Relaxed structures from a DFT study of B on O's site in MgO (Fm-3m); neutral

They can include metastable forms, forms that only their symmetry keeps from distorting, and reference structures, such as a clean host or a free molecule. Many lattices were held, and may come from another functional.

A supercell with the defect (1 B, 32 Mg and 31 O atoms, net moment 3 μB), relaxed in r2SCAN:
64
Lattice="0 8.3859 0 -8.3859 0 0 0 0 8.3859" pbc="T T T"
Mg -4.195 0.002 0.001
Mg 0 0.002 0.001
Mg -4.195 4.193 0.001
Mg 0 4.192 0.001
B -6.29 2.097 2.096
Mg -4.087 2.097 2.096
O -2.097 2.097 2.096
Mg -0.107 2.097 2.096
O -4.167 4.221 2.097
Mg -2.097 4.218 2.097
O -0.028 4.221 2.097
Mg -6.29 4.3 2.097
O -6.29 6.29 2.096
Mg -4.169 6.29 2.096
O -2.097 6.29 2.096
Mg -0.025 6.29 2.096
Mg -6.29 8.28 2.097
O -4.167 8.36 2.096
Mg -2.097 8.362 2.096
O -0.028 8.36 2.096
Mg -4.195 0.002 4.192
Mg 0 0.002 4.192
O -4.166 2.097 4.22
Mg -2.097 2.097 4.218
O -0.028 2.097 4.22
O -6.29 4.221 4.22
Mg -4.195 4.193 4.192
O -2.097 4.196 4.195
Mg 0 4.193 4.192
Mg -6.29 6.29 4.218
O -4.192 6.29 4.195
Mg -2.097 6.29 4.199
O -0.003 6.29 4.195
O -6.29 8.359 4.22
O -2.097 8.385 4.195
Mg -6.29 2.097 4.299
O -6.29 2.097 6.289
Mg -4.169 2.097 6.289
O -2.097 2.097 6.289
Mg -0.025 2.097 6.289
Mg -6.29 4.218 6.29
O -4.192 4.196 6.289
Mg -2.097 4.199 6.29
O -0.003 4.196 6.289
O -6.29 6.29 6.289
Mg -4.188 6.29 6.289
O -2.097 6.29 6.289
Mg -0.007 6.29 6.289
Mg -6.29 8.362 6.289
O -4.192 8.385 6.289
Mg -2.097 8.381 6.289
O -0.003 8.385 6.289
Mg -6.29 2.097 8.279
O -4.166 2.097 8.359
Mg -2.097 2.097 8.361
O -0.028 2.097 8.359
O -6.29 4.221 8.359
O -2.097 4.195 8.384
Mg -6.29 6.29 8.361
O -4.192 6.29 8.384
Mg -2.097 6.29 8.38
O -0.003 6.29 8.384
O -6.29 8.36 8.359
O -2.097 8.385 8.384

A supercell with the defect (1 B, 108 Mg and 107 O atoms, net moment 3 μB), relaxed in r2SCAN:
216
Lattice="0 12.5789 0 -12.5789 0 0 0 0 12.5789" pbc="T T T"
Mg -8.387 0.001 0.001
Mg 0.001 0.001 0.001
Mg -8.387 4.192 0.001
Mg 0.001 4.192 0.001
B -10.482 2.097 2.097
Mg -8.27 2.097 2.096
O -6.262 2.097 2.096
Mg -4.193 2.097 2.096
O -2.124 2.097 2.096
Mg -0.116 2.097 2.096
O -8.354 4.225 2.097
Mg -6.274 4.211 2.097
O -4.193 4.199 2.097
Mg -2.112 4.211 2.097
O -0.032 4.225 2.097
Mg -10.482 4.309 2.096
O -10.483 6.317 2.097
Mg -8.368 6.305 2.097
O -6.28 6.3 2.097
Mg -4.193 6.297 2.097
O -2.107 6.299 2.097
Mg -0.018 6.305 2.097
Mg -10.483 8.386 2.096
O -8.38 8.386 2.096
Mg -6.282 8.386 2.096
O -4.193 8.386 2.096
Mg -2.104 8.386 2.096
O -0.006 8.386 2.096
O -10.483 10.455 2.096
Mg -8.369 10.467 2.096
O -6.28 10.473 2.096
Mg -4.193 10.475 2.096
O -2.107 10.473 2.096
Mg -0.018 10.467 2.096
Mg -10.482 12.463 2.097
O -8.354 12.547 2.096
O -0.032 12.547 2.096
Mg -6.274 12.562 2.096
O -4.193 12.573 2.096
Mg -2.112 12.562 2.096
Mg -8.387 0.001 4.192
Mg 0.001 0.001 4.192
O -8.354 2.097 4.225
Mg -6.274 2.097 4.21
O -4.193 2.097 4.199
Mg -2.112 2.097 4.211
O -0.032 2.097 4.225
O -10.483 4.226 4.225
Mg -8.387 4.192 4.192
O -6.283 4.196 4.196
Mg -4.193 4.198 4.198
O -2.103 4.196 4.196
Mg 0.001 4.192 4.192
Mg -10.483 6.305 4.211
O -8.383 6.296 4.196
Mg -6.287 6.292 4.197
O -4.193 6.292 4.196
Mg -2.099 6.292 4.197
O -0.003 6.296 4.196
O -10.483 8.386 4.199
Mg -8.382 8.386 4.197
O -6.287 8.386 4.195
Mg -4.193 8.386 4.196
O -2.099 8.386 4.195
Mg -0.005 8.386 4.197
Mg -10.483 10.467 4.211
O -8.383 10.476 4.196
Mg -6.287 10.481 4.197
O -4.193 10.48 4.195
Mg -2.099 10.48 4.197
O -0.003 10.476 4.196
O -10.483 12.547 4.225
O -6.283 12.576 4.196
Mg -4.193 12.575 4.197
O -2.103 12.576 4.196
Mg -10.483 2.097 4.309
O -10.483 2.097 6.317
Mg -8.369 2.097 6.305
O -6.28 2.097 6.299
Mg -4.193 2.097 6.297
O -2.107 2.097 6.299
Mg -0.018 2.097 6.305
Mg -10.483 4.211 6.305
O -8.383 4.196 6.296
Mg -6.287 4.197 6.292
O -4.193 4.196 6.292
Mg -2.099 4.197 6.292
O -0.003 4.196 6.296
O -10.483 6.3 6.3
Mg -8.382 6.292 6.292
O -6.288 6.292 6.291
Mg -4.193 6.292 6.291
O -2.099 6.291 6.291
Mg -0.004 6.292 6.292
Mg -10.483 8.386 6.297
O -8.384 8.386 6.292
Mg -6.288 8.386 6.291
O -4.193 8.386 6.291
Mg -2.098 8.386 6.291
O -0.003 8.386 6.292
O -10.483 10.473 6.299
Mg -8.382 10.481 6.292
O -6.288 10.481 6.291
Mg -4.193 10.481 6.291
O -2.099 10.481 6.291
Mg -0.004 10.48 6.292
Mg -10.483 12.562 6.305
O -8.383 12.576 6.296
Mg -6.287 12.576 6.291
O -4.193 12.577 6.292
Mg -2.099 12.575 6.292
O -0.003 12.576 6.296
Mg -10.483 2.097 8.386
O -8.38 2.097 8.386
Mg -6.282 2.097 8.386
O -4.193 2.097 8.386
Mg -2.104 2.097 8.386
O -0.006 2.097 8.386
O -10.483 4.199 8.386
Mg -8.382 4.198 8.386
O -6.287 4.196 8.386
Mg -4.193 4.196 8.386
O -2.099 4.196 8.386
Mg -0.005 4.198 8.386
Mg -10.483 6.297 8.386
O -8.384 6.292 8.386
Mg -6.288 6.291 8.386
O -4.193 6.291 8.386
Mg -2.098 6.291 8.386
O -0.003 6.292 8.386
O -10.483 8.386 8.386
Mg -8.383 8.386 8.386
O -6.288 8.386 8.386
Mg -4.193 8.386 8.386
O -2.099 8.386 8.386
Mg -0.003 8.386 8.386
Mg -10.483 10.475 8.386
O -8.384 10.48 8.386
Mg -6.288 10.481 8.386
O -4.193 10.481 8.386
Mg -2.099 10.481 8.386
O -0.003 10.48 8.386
O -10.483 12.573 8.386
Mg -8.382 12.575 8.386
O -6.287 12.577 8.386
Mg -4.193 12.576 8.386
O -2.099 12.577 8.386
Mg -0.005 12.575 8.386
O -10.483 2.097 10.455
Mg -8.369 2.097 10.467
O -6.28 2.097 10.473
Mg -4.193 2.097 10.475
O -2.107 2.096 10.472
Mg -0.018 2.096 10.467
Mg -10.483 4.211 10.467
O -8.383 4.196 10.476
Mg -6.287 4.197 10.48
O -4.193 4.195 10.48
Mg -2.099 4.197 10.48
O -0.003 4.196 10.476
O -10.483 6.3 10.473
Mg -8.382 6.292 10.48
O -6.288 6.291 10.481
Mg -4.193 6.291 10.481
O -2.099 6.291 10.481
Mg -0.004 6.292 10.48
Mg -10.483 8.386 10.475
O -8.384 8.386 10.48
Mg -6.288 8.386 10.481
O -4.193 8.386 10.481
Mg -2.099 8.386 10.481
O -0.003 8.386 10.48
O -10.483 10.472 10.472
Mg -8.382 10.48 10.48
O -6.288 10.481 10.481
Mg -4.193 10.481 10.48
O -2.099 10.481 10.48
Mg -0.004 10.48 10.48
Mg -10.483 12.561 10.467
O -8.383 12.576 10.476
Mg -6.287 12.575 10.48
O -4.193 12.577 10.48
Mg -2.099 12.575 10.48
O -0.003 12.576 10.476
Mg -10.483 2.097 12.463
O -8.354 2.097 12.547
O -0.032 2.097 12.547
O -10.483 4.225 12.547
O -10.483 12.547 12.546
Mg -6.274 2.097 12.562
O -4.193 2.097 12.573
Mg -2.112 2.096 12.561
O -6.283 4.196 12.576
Mg -4.193 4.197 12.575
O -2.103 4.196 12.576
Mg -10.483 6.305 12.561
O -8.383 6.296 12.576
Mg -6.287 6.292 12.575
O -4.193 6.292 12.577
Mg -2.099 6.292 12.575
O -0.003 6.296 12.576
O -10.483 8.386 12.573
Mg -8.382 8.386 12.574
O -6.287 8.386 12.576
Mg -4.193 8.386 12.576
O -2.099 8.386 12.576
Mg -0.005 8.386 12.574
Mg -10.483 10.467 12.561
O -8.383 10.476 12.576
Mg -6.287 10.48 12.575
O -4.193 10.48 12.576
Mg -2.099 10.48 12.575
O -0.003 10.476 12.576
O -6.283 12.576 12.576
Mg -4.193 12.575 12.574
O -2.103 12.576 12.576

A supercell with the defect (1 B, 32 Mg and 31 O atoms, net moment 3 μB), relaxed in HSE06 with r2SCAN's correction to the forces for the k-mesh:
64
Lattice="0 8.3936 0 -8.3936 0 0 0 0 8.3936" pbc="T T T"
Mg -4.199 0.002 0.002
Mg 0.001 0.002 0.002
Mg -8.393 4.196 0.002
Mg -4.199 4.196 0.002
B -6.296 2.1 2.098
Mg -4.088 2.099 2.098
O -2.099 2.099 2.098
Mg -0.11 2.099 2.098
O -4.171 4.224 2.098
Mg -2.099 4.223 2.098
O -0.027 4.224 2.098
Mg -6.296 4.307 2.098
O -6.296 6.296 2.098
Mg -4.172 6.296 2.098
O -2.099 6.296 2.098
Mg -0.026 6.296 2.098
Mg -6.296 8.285 2.099
O -4.171 8.368 2.098
Mg -2.099 8.369 2.098
O -0.028 8.368 2.098
Mg -4.199 0.002 4.195
Mg 0.001 0.002 4.195
O -4.171 2.099 4.223
Mg -2.099 2.099 4.222
O -0.028 2.099 4.224
O -6.296 4.224 4.223
Mg -4.199 4.196 4.195
O -2.099 4.199 4.199
Mg 0.001 4.196 4.195
Mg -6.296 6.296 4.222
O -4.196 6.296 4.199
Mg -2.099 6.296 4.203
O -0.002 6.296 4.199
O -6.296 8.368 4.224
O -2.099 8.392 4.199
Mg -6.296 2.099 4.306
O -6.296 2.099 6.295
Mg -4.172 2.099 6.295
O -2.099 2.099 6.295
Mg -0.026 2.099 6.295
Mg -6.296 4.223 6.295
O -4.196 4.199 6.295
Mg -2.099 4.203 6.295
O -0.002 4.199 6.295
O -6.296 6.296 6.295
Mg -4.191 6.296 6.295
O -2.099 6.296 6.295
Mg -0.007 6.296 6.295
Mg -6.296 8.369 6.295
O -4.196 8.392 6.295
Mg -2.099 8.388 6.295
O -0.002 8.392 6.295
Mg -6.296 2.099 8.284
O -4.171 2.099 8.367
Mg -2.099 2.099 8.368
O -0.027 2.099 8.367
O -6.296 4.225 8.367
O -2.099 4.199 8.392
Mg -6.296 6.296 8.368
O -4.196 6.296 8.392
Mg -2.099 6.296 8.388
O -0.002 6.296 8.392
O -6.296 8.368 8.367
O -2.099 8.393 8.392

A supercell with the defect (1 B, 32 Mg and 31 O atoms, net moment 3 μB), relaxed in PBEsol with r2SCAN's correction to the forces for the k-mesh:
64
Lattice="0 8.4158 0 -8.4158 0 0 0 0 8.4158" pbc="T T T"
Mg -8.415 0.002 0.002
Mg -4.21 0.002 0.002
Mg -8.415 4.207 0.002
Mg -4.21 4.207 0.002
B -6.313 2.105 2.104
Mg -4.103 2.105 2.104
O -2.105 2.105 2.104
Mg -0.107 2.105 2.104
O -4.182 4.236 2.104
Mg -2.105 4.233 2.104
O -0.028 4.236 2.104
Mg -6.313 4.315 2.104
O -6.313 6.313 2.104
Mg -4.184 6.312 2.104
O -2.105 6.313 2.104
Mg -0.025 6.313 2.104
Mg -6.312 8.311 2.104
O -4.181 8.389 2.104
Mg -2.104 8.392 2.104
O -0.028 8.39 2.104
Mg -8.415 0.003 4.206
Mg -4.21 0.002 4.206
O -2.105 -0.001 4.209
O -4.181 2.105 4.235
Mg -2.105 2.105 4.232
O -0.028 2.105 4.235
Mg -8.415 4.207 4.206
O -6.313 4.236 4.235
Mg -4.21 4.207 4.206
O -2.105 4.21 4.209
Mg -6.313 6.313 4.232
O -4.207 6.313 4.209
Mg -2.105 6.313 4.214
O -0.002 6.313 4.209
O -6.312 8.39 4.235
Mg -6.312 2.105 4.314
O -0.002 -0.001 6.312
O -6.313 2.105 6.312
Mg -4.184 2.105 6.312
O -2.105 2.105 6.312
Mg -0.025 2.105 6.312
Mg -6.313 4.233 6.312
O -4.207 4.21 6.312
Mg -2.105 4.214 6.312
O -0.002 4.21 6.312
O -6.313 6.313 6.312
Mg -4.203 6.312 6.312
O -2.105 6.313 6.312
Mg -0.006 6.313 6.312
Mg -6.312 8.392 6.312
O -4.207 8.415 6.312
Mg -2.105 8.411 6.312
Mg -6.313 2.105 8.31
O -4.182 2.105 8.389
Mg -2.105 2.105 8.391
O -0.028 2.105 8.388
O -6.313 4.236 8.389
O -2.105 4.21 8.414
Mg -6.313 6.312 8.391
O -4.207 6.313 8.414
Mg -2.105 6.312 8.41
O -0.002 6.313 8.414
O -6.313 8.389 8.388
O -2.105 8.415 8.414
